Formula  Symmetry  System  Method  Remark  Average volume per atom [Å^3/atom]  lab value
MnLiF4  I4_1/amd  -  PBE+U  not the ground state  11.8  -
ScIn4BAs5N  P3m1  -  PET-OMat-S (machine-learned potential)  -  25.0  -
GaB5N3P3  P3m1  -  rev-vdW-DF2  -  13.5  -
YAlN2  C2/m  -  PET-OMAD-S (machine-learned potential)  -  13.8  -
V2OTeI2  P4mm  under 2 GPa pressure  r²SCAN+rVV10  -  21.7  -
GeSc2SeTe3  Imm2  -1.5% uniaxial strain along [001]  PET-OMAD-S (machine-learned potential)  -  26.5  -
SnNiCuAu  F-43m  -  GGA-PBEsol  -  15.1  -
fluorite-type barium dichloride  -  -  PET-OMAD-S (machine-learned potential)  -  31.7  volume = 32.95 Å³/atom (diffraction)
MoHfS4  P-6m2  biaxial ε∥ = -1%, (0001) plane  PBE+D3(BJ)  -  18.9  -
In2ScY3N6  Pmmm  -  PET-MAD-S 1.6 (machine-learned potential)  -  13.5  -
delafossite copper indium oxide  -  biaxial ε∥ = +1.6%, (11-20) plane  r²SCAN  -  14.0  unstrained CuInO2 (R-3m): volume = 13.60 Å³/atom (diffraction)
GaAlN2  Pm  -  PET-MAD-S 1.6 (machine-learned potential)  -  10.9  -